| formula | space group | system | theory | remark | electron affinity (EA) [eV] | observed |
|---|---|---|---|---|---|---|
| SnGe5(010) | #44 | 12.4 Å film, hydrogen-capped | DFT (PBEsol) | - | 3.94 | - |
| InGaAlAs3(11-20) | #156 | 4.2 Å film | rVV10 | - | 3.74 | - |
| Zn2SSe(11-20) | #156 | 7.8 Å film | HSE06@PBE | - | 3.22 | - |
| GaAl2PAs2(11-20) | #156 | 7.9 Å film | DFT (PBE) | - | 4.21 | - |
| In4AlP3Sb2 | R3m | (11-20) surface, 8.6 Å film | PBE0 | - | 3.41 | - |
| RuAs4(010) | #14 | 10.2 Å film | r2SCAN+rVV10 | - | 4.77 | - |
| beta-Y2Si2O7 | C2/m | (110) surface, 16.1 Å film | r2SCAN+rVV10 | - | 1.76 | - |
| alpha-SnSe | Pnma | sheet, 1 layer | r2SCAN+rVV10 | - | 3.31 | SnSe (orthorhombic (GeS-type, Pnma)): electron affinity = 4.03 eV ((100) face, photoemission plus optical absorption) |
| Al4P3As(010) | #8 | 3.9 Å film | hybrid DFT (HSE06) | - | 3.52 | - |
| Cd4S3Se(010) | #8 | 10.6 Å film | PBE+D3 | - | 4.08 | - |
| BaMgC2O6 | R-3m | (11-20) surface, 10.2 Å film | HSE06@PBE | - | 2.04 | - |
| In4Te3S | - | sheet | DFT (PBEsol) | doubtful | 4.32 | - |
| Al2CS(11-20) | #160 | 10.4 Å film | hybrid DFT (HSE06) | - | 3.54 | - |
| GeBi2Te4 | R3m | sheet, 1 layer | DFT (r2SCAN) | doubtful | 4.76 | - |
| antimony triselenide (Sb2Se3) | #62 | two-dimensional (2D) nanosheet, 4 layers | PBE+D3(BJ) | - | 4.20 | Sb2Se3 (Pnma): electron affinity = 4.15 eV |
| Ga2AlP2As(11-20) | #156 | 5.9 Å film | DFT (PBE) | - | 4.91 | - |
| beta-silicon nitride(0001) | - | 4.4 Å film | PBE+D3(BJ) | - | 4.68 | Si3N4 (amorphous): electron affinity = 2.1 eV |
| Ge3Si(11-20) | #156 | 8.0 Å film, hydrogen-capped | DFT (PBE) | - | 3.34 | - |
| Al2InGa3Sb6(010) | #8 | 13.1 Å film | HSE03 | - | 3.88 | - |
| Sb4S3Se3 | #10 | two-dimensional (2D) nanosheet, 3 layers | HSE06@PBE | - | 4.84 | - |
| Cr2F3Cl3 | - | sheet | PBE+U | doubtful | 5.38 | - |
| In2PAs(110) | #122 | 8.6 Å film | DFT (r2SCAN) | - | 3.92 | - |
| PbCl2-type calcium fluoride(001) | - | 7.0 Å film | DFT (PBE) | - | 1.17 | - |
| galena (lead(II) sulfide) | #225 | (001) surface, 9.0 Å film | revTPSS | - | 3.41 | PbS (Fm-3m): electron affinity = 4.6 eV (300 K) |